First-principles data

Ca2ZnN2 in #139
functional: GGA-PBE
electron band mass: 1.28 m₀

Bi5SbSe3Te3 in #156
functional: r²SCAN+rVV10
B_0: 34 GPa

K5CsS6 in #38
functional: PET-OMAD-S (machine-learned potential)
Hill shear modulus: 9.77 GPa
Young's modulus (Voigt–Reuss–Hill average): 24.93 GPa

GaPO4 in Pnma, on the lattice of InPO4
functional: GGA-PBEsol
reciprocal of the direction-averaged inverse hole effective mass: 2.439 m₀

ReRu in #166
functional: optB86b-vdW
remark: doubtful: it includes the strain energy of another functional's geometry
structural energy difference relative to the P3m1 form: 113.4 meV atom⁻¹

InGa2Al3N6 in #8
functional: HSE06@PBE
theoretical direct band gap: 3.240 eV

antifluorite Mg2Pb, uniaxially strained by +3% along [001], zero transverse strain
functional: GGA-PBEsol
remark: without LO-TO splitting
highest-frequency Γ mode without LO–TO splitting: 199 1/cm

CaMgC2O6 in R-3, on the lattice of CaCdC2O6
functional: GGA-PBEsol
average nearest-neighbor distance: 1.507 Å
mean bond length between the Mg site and its 6 nearest neighbours: 2.172 Å

CaPbZrTiO6 in #6, (010) plane strained biaxially by +3%
functional: MACE-MPA-0+D3(BJ) (machine-learned potential)
volume per atom: 14.4 Å^3/atom

GeSc2Te4 in #119
functional: PET-OMat-S (machine-learned potential)
remark: without LO-TO splitting
highest-frequency Γ mode without LO–TO splitting: 217 1/cm

beta-Sb2Te3 in #12, external pressure of 2 GPa
functional: MACE-MPA-0+D3(BJ) (machine-learned potential)
volume per atom: 29.1 Å^3/atom
expt.: Sb2Te3 (R-3m) at ambient pressure: volume 31.97 Å³/atom (302 K, diffraction)

half-Heusler YNiBi
functional: GW (G0W0@PBEsol)
theoretical band gap E_g: 0.65 eV

AgLi2N in #123
functional: DFT-LDA
remark: doubtful: it includes the strain energy of another functional's geometry
E_form: -0.21 eV atom⁻¹

ordered Sc0.5Al0.5N in #123, +4.5% shear, axes [100] and [001]
functional: r²SCAN
electron band mass: 0.28 m₀

HfNbNi2 in #123, external pressure of 6 GPa
functional: GGA-PBEsol
volumetric strain: -2.980 %

ordered Hg0.5Zn0.5Te in #160
functional: Stillinger-Weber (force field)
volume per atom: 30.9 Å^3/atom

HfSnSe2Te2, free-standing 2D crystal
functional: DFT-LDA
density of states N(E) averaged over approximately E_F ± 0.2 eV: 0.265 states/eV per atom

rutile-type MnF2, (001) plane strained biaxially by +2.4%
functional: GGA-PBEsol
remark: not the ground state; without LO-TO splitting
highest-frequency Γ mode without LO–TO splitting: 440 1/cm
expt.: unstrained MnF2 (rutile, P42/mnm): highest zone-centre phonon 476 cm⁻¹ (single crystal, 298 K, B2g, highest Raman-active mode; infrared modes not listed, Raman scattering)

Cd3F2Br2Cl2 in Fmmm, -1% uniaxial strain along [001]
functional: DFT-LDA
volume per atom: 26.6 Å^3/atom

ordered MoS0.5Se1.5 in #156, (0001) plane strained biaxially by +0.75%
functional: SevenNet-0+D3(BJ) (machine-learned potential)
strain energy E_s: 1.460 meV atom⁻¹
average in-plane normal stress (+ tensile, − compressive): 1.607 GPa

pre-perovskite PbTiO3
functional: GGA-PBEsol
volume per atom: 14.5 Å^3/atom
expt.: volume 14.65 Å³/atom (293 K, diffraction)

YAl3N4 in #221, with the lattice vectors of ScAl3N4
functional: GGA-PBE
electron band mass: 0.33 m₀

Al6NP3Sb2 in #156, external pressure of 1.5 GPa
functional: r²SCAN
theoretical band gap E_g: 0.00 eV

zinc-blende CdTe, -0.5% uniaxial deformation along [111]
functional: GGA-PBE
remark: without LO-TO splitting
highest-frequency Γ mode without LO–TO splitting: 131 1/cm
expt.: unstrained CdTe (F-43m): highest zone-centre phonon 141 cm⁻¹ (Raman scattering)

ordered Sn0.5Si0.5O2 in #5
functional: MACE-MPA-0 (machine-learned potential)
volume per atom: 18.6 Å^3/atom

TlGeI3 in #160, uniaxially strained by +1.6% along [0001], zero transverse strain
functional: HSE06@PBE
theoretical band gap E_g: 1.41 eV

InGa3Se2S2 in #156, external pressure of 1 GPa
functional: revTPSS
theoretical direct band gap: 1.139 eV

GaZn in #123, with the lattice vectors of AgZn
functional: DFT-LDA
average nearest-neighbor distance: 2.669 Å
mean bond length between the Ga site and its 14 nearest neighbours: 2.846 Å

HfO2 in P42/nmc
functional: GGA-PBEsol
remark: doubtful
Hill shear modulus: 69.59 GPa
Young's modulus (Voigt–Reuss–Hill average): 187.2 GPa
Poisson's ratio ν_H in the Hill approximation: 0.345
expt.: HfO2 (P21/c): shear modulus 109.2 GPa (powder, sonic resonance at room temperature); HfO2 (monoclinic, P21/c): Young's modulus 240 GPa (298 K); HfO2 (phase not stated): Poisson's ratio 0.2

NaLiSe in F-43m, -2.25% biaxial strain in the (001) plane
functional: GGA-PBE
reciprocal of the direction-averaged inverse hole effective mass: 0.698 m₀
strain energy E_s: 4.485 meV atom⁻¹
average in-plane normal stress (+ tensile, − compressive): -1.392 GPa

In6GaAlN8 in #156, under biaxial strain of +3% in the (0001) plane, other dimensions fixed
functional: DFT-LDA
theoretical band gap E_g: 0.28 eV

Al2PAs in Cm
functional: r²SCAN+D3(BJ)
remark: doubtful: it includes the strain energy of another functional's geometry
E_form: -0.66 eV atom⁻¹